First-principles data

| Compound | Space group | Case | Functional | Remark | Result | experimental value |
|---|---|---|---|---|---|---|
| Y₆Ge₂SbSe₃ | P1̄ | I-on-Se substitution (site 2 of 2), 1 of 12 replaced | DFT (r2SCAN) | - | electronic DOS in a window of about ±0.4 eV centered on the Fermi energy 0.230 states/eV per atom | - |
| GaAl₆P₄As₃ | Imm2 | Si-on-P substitution (site 2 of 2), 1 of 8 replaced | r2SCAN+D3(BJ) | doubtful | net spin magnetic moment per cell 0.243 μ_B; largest single-site spin moment (m_max) 0.050 μ_B | - |
| Ba₃Hf₂ZrO₉ | P3̄m1 | Bi-on-Hf substitution, 1 of 6 replaced | DFT-PBEsol | - | net spin magnetic moment per cell 1 μ_B; largest single-site spin moment (m_max) 0.171 μ_B | - |
| PbSe | P6₃/mmc | - | MACE-MPA-0 (machine-learned potential) | - | bulk modulus B 43 GPa | PbSe (clausthalite, Fm-3m): bulk modulus 54 GPa |
| Ti₂CoNi₂Si₄ | P3m1 | (112̄0) slab, 3.8 Å thick film | DFT-PBEsol | - | E_surf 2.2 J/m^2 | - |
| HfMn₂Pt₉ | P4/mmm | Ag-on-Pt substitution (site 4 of 4), 5.56% Ag doping | PBEsol+DMFT | - | maximum dynamically screened moment of a d shell in the paramagnetic state 3.997 μ_B; maximum instantaneous local moment of a d shell 4.091 μ_B | - |
| CdAt₂ | R3̄m | 2D form, thickness of 4 layers | DFT-PBEsol | - | computed band gap Eg 1.4 eV | - |
| Ba₂CaS₃ | P3̄m1 | Sb-on-S substitution (next to 3 Ba and 3 Ca), 1 of 12 replaced | DFT (r2SCAN) | - | net spin magnetic moment per cell 0.997 μ_B; largest single-site spin moment (m_max) 0.293 μ_B | - |
| YPTe | P2₁/m | - | DFT-PBEsol | - | electronic DOS in a window of about ±0.4 eV centered on the Fermi energy 0.282 states/eV per atom | - |
| V6WO12 | R-3 | - | PET-OMat-S (machine-learned potential) | - | frequency of the lowest Γ-point optical mode (negative values denote imaginary frequencies) 134.7 cm^-1 | - |
| Ta₃Nb₃Pt₂ | R32 | - | DFT (r2SCAN) | - | lattice parameter a 7.307 Å; unit-cell parameter c 8.965 Å; crystal density 14.56 g/cm³; average distance from each atom to its closest neighbor 2.653 Å; average distance between Ta and its 14 nearest neighbours 3.003 Å | - |
| NbWMo | I4mm | - | r2SCAN+SOC | - | formation enthalpy -0.1 eV per atom | - |
| HfSi | C2/c | - | AM05 | - | electronic DOS in a window of about ±0.4 eV centered on the Fermi energy 0.309 states/eV per atom | - |
| W5MoAlNi | Pmm2 | - | revTPSS | doubtful: it includes the strain energy of another functional's geometry | ΔH_mix relative to W₅MoAl₂ (P4̄m2) and W₅MoNi₂ (P4̄m2) 3.775 meV/atom | - |
| HfTiZr₆Pd₄ | I4mm | - | hybrid DFT (HSE06) | - | mean atomic volume 19 Å³/atom | - |
| LiZnCl3 | C2/m | sheet, 2 layers | rVV10 | - | computed band gap Eg 4.1 eV | - |
| MoPt₅Cu₄ | P4/mmm | (101) slab, 5.4 Å thick film | r2SCAN+D3(BJ)+SOC | - | electronic DOS in a window of about ±0.2 eV centered on the Fermi energy 0.853 states/eV per atom | - |
| TiPt2Zn2 | C2/m | - | vdW-DF-C09 | - | electronic DOS in a window of about ±0.2 eV centered on the Fermi energy 0.559 states/eV per atom | - |
| Tl2O2ClBr | Pmm2 | sheet, 3 layers | PBEsol+D3 | doubtful | IP 7.4 eV | - |
| Cd₂HgS₂Se | Cmc2₁ | (100) slab, 12.6 Å thick film | vdW-DF3-opt2 | - | IP 5.9 eV | - |
| L12 Ni3Ge | Pm-3m | - | PBEsol+SOC | - | electronic DOS in a window of about ±0.4 eV centered on the Fermi energy 0.695 states/eV per atom | - |
| TiTcPtAl | F-43m | neutral Ti-on-Al antisite, 32-atom cell, from the pure elements | MACE-MPA-0 (machine-learned potential) | - | E_form 0.3 eV | - |
| CaPS₃ | R3̄ | 2D form, thickness of 2 layers | r2SCAN+D4 | - | electron band mass 0.63 m_0 | - |
| La₂Cu₂P₃ | P1̄ | S-on-P substitution (8-fold site), 1 of 12 replaced | DFT (LDA) | - | electronic DOS in a window of about ±0.4 eV centered on the Fermi energy 0.280 states/eV per atom | - |
| MnS₆F₂ | C2/m | 2D form, thickness of 2 layers | r2SCAN+D3(BJ) | not the ground state | electron affinity (EA) 4.1 eV | - |
| Ti2RuSi2 | - | (100) film, about 9 Å thick (on the ordered crystal's own axes), with Ta for the outermost Ti | HISS | - | work function Φ 4.5 eV | - |
| CoAu₂CuSn₄ | P3m1 | neutral Cu on the Au site (next to 1 Au, 1 Cu and 6 Sn), 32 atoms per supercell, pure elements as reference | DFT (r2SCAN) | - | E_form 0.4 eV | - |
| Ca₃YNi₈ | Cm | neutral Ca on the Ni site (site 2 of 4), 36-site supercell | SOGGA | - | electronic DOS in a window of about ±0.4 eV centered on the Fermi energy 0.798 states/eV per atom | - |
| SnSiO₄ | P6₃ | - | DFT-PBEsol | - | directional harmonic mean hole mass ⟨1/mh*⟩⁻¹ 2.969 m_0 | - |
| Sc₉Bi₃CN₂ | P3̄m1 | - | DFT-PBEsol | - | vL (polycrystal) 5.374 km/s; S-wave velocity of the polycrystalline material 3.118 km/s; ΘD (elastic) 393.9 K | - |
| LiSO₃F | C2/m | - | r2SCAN+rVV10 | - | lattice parameter a 8.435 Å; unit cell dimension b 7.459 Å; unit-cell parameter c 4.649 Å | a = 8.54, b = 7.62, c = 4.98 Å (crystal structure determination, on the paper's own axes) |
| Hf₂SiAsTe₂ | - | neutral Si vacancy in a sheet, 54 atoms per supercell, pure elements as reference | AM05 | doubtful: it includes the strain energy of another functional's geometry | E_form 1.2 eV | - |